Computed values

- ZrTi3O8 (#65): DFT (PBE) calculated lowest direct band-gap energy E_dir 2.065 eV
- Ag5CuSn2 (#6), -3.6% uniaxial strain along [001], other dimensions held: DFT (PBE) density of states within about 0.2 eV of the Fermi energy 0.272 states/eV per atom, ΔE vs. the undeformed cell 10.15 meV per atom, tension-positive uniaxial stress -5.110 GPa
- Mg2Si (#225): vdW-DF2 V/N 22 Å^3/atom; vs observed: volume = 21.34 Å³/atom (diffraction)
- Na4Li2VO5 (#63): PBE+U E_form -1.9 eV per atom
- Fe3NiN (#221): DFT (PBEsol) net spin moment 1.5 μB/atom; vs observed: saturation moment per atom = 1.44 μB
- hexagonal GeO2: DFT (PBE) static relative permittivity 6; vs observed: GeO2 (phase not stated): static permittivity = 7.44 (in the basal plane, 298 K, infrared)
- WSeTe, sheet, +1% biaxial strain in its plane: DFT (PBE) (remark: doubtful) CBM depth below vacuum 4.2 eV
- Cd2PI (#156), +2% uniaxial strain along [11-20]: MACE-MPA-0 (machine-learned potential) (remark: without LO-TO splitting) highest optical phonon frequency at Γ 294 cm^-1
- HfZrTiSe6 (#156): DFT (PBE) (remark: doubtful) density of states within about 0.2 eV of the Fermi energy 0.144 states/eV per atom
- ZnAl2Se2Te2 (#5): DFT (PBEsol) E_form -0.6 eV per atom
- LaTe2I2, sheet, on the lattice of HfTe2I2: HSE06@PBE calculated E_gap 1.0 eV
- CuH2N (#82), at 2 GPa: DFT (PBEsol) harmonic mean of the directional hole effective masses 2.398 m_0
- Ag2Hg (#139): DFT (PBE) E_form 0.1 eV per atom
- hexagonal GeSb4Te7 (P-3m1): rev-vdW-DF2 V/N 32 Å^3/atom
- GeSiC2 (#187): optB88-vdW V/N 16 Å^3/atom
- Ti2TaVSi4 (#47): r2SCAN meta-GGA a 3.514 Å, b 4.393 Å, unit-cell parameter c 7.448 Å, crystallographic density Dx 6.354 g/cm³, mean nearest-neighbour distance 2.541 Å
- Ni3Al (#164): SevenNet-0 (machine-learned potential) E_form -0.2 eV per atom; vs observed: Ni3Al (Pm-3m): formation enthalpy = -160 kJ/mol (give or take 0.017, at room temperature, by solution calorimetry)
- SiGe (#166), +1% uniaxial strain along [11-20]: DFT (PBE) ΔE vs. the undeformed cell 0.907 meV per atom, tension-positive uniaxial stress 1.336 GPa
- VMoSe2Te2 (P-6m2): DFT-LDA V/N 22 Å^3/atom
- NaBiS2 (Cmmm): DFT (PBE) (remark: doubtful) harmonic mean of the directional hole effective masses 1.548 m_0
- Ba3CdF8 (#6): HSE06@PBE calculated E_gap 6.9 eV
- CaPbTi2O6 (#123): r2SCAN meta-GGA (remark: doubtful: it includes the strain energy of another functional's geometry) E_form -3.0 eV per atom
- TaNb3C2N2 (#25), +1% biaxial strain in the (001) plane: r2SCAN meta-GGA distance from niobium to the furthest atom in its first coordination sphere 2.274 Å, perpendicular strain ε⊥ along the (001) normal -0.543 %
- rhombohedral Sb (#166): DFT (PBE) (remark: doubtful) density of states within about 0.2 eV of the Fermi energy 0.065 states/eV per atom
- YFeO3 (#194), no spin: DFT-LDA density of states within about 0.2 eV of the Fermi energy 1.260 states/eV per atom
- TaNbC2 (#174), +1.5% biaxial strain in the (0001) plane: SevenNet-0 (machine-learned potential) ΔE vs. the undeformed cell 7.245 meV per atom, average in-plane stress (tensile positive) 6.264 GPa
- AuFeOSe (#67): DFT (PBE) density of states within about 0.4 eV of the Fermi energy 0.693 states/eV per atom, largest on-site spin moment 3.228 μB
- Ni9Al3C (P4/mmm), +1.2% biaxial strain in the (001) plane: DFT (PBE) (remark: doubtful: the average over energy may be far from the value at the Fermi level itself, and can even change the other way) density of states within about 0.4 eV of the Fermi energy 0.644 states/eV per atom
- In5P4As (#44), -3% uniaxial strain along [010]: DFT (PBE) a 4.250 Å, b 20.59 Å, unit-cell parameter c 6.091 Å, crystallographic density Dx 4.816 g/cm³, mean nearest-neighbour distance 2.570 Å, minimum distance from P to its nearest neighbors 2.561 Å
- NiAgCuIn (#47): LAK (remark: doubtful: it includes the strain energy of another functional's geometry) E_form 0.2 eV per atom
- BaSnZr2O6 (#25), -1.2% biaxial strain in the (010) plane: DFT (PBE) V/N 15 Å^3/atom
- Na3K2F5 (#166): revPBE+D3(BJ) E_form -2.9 eV per atom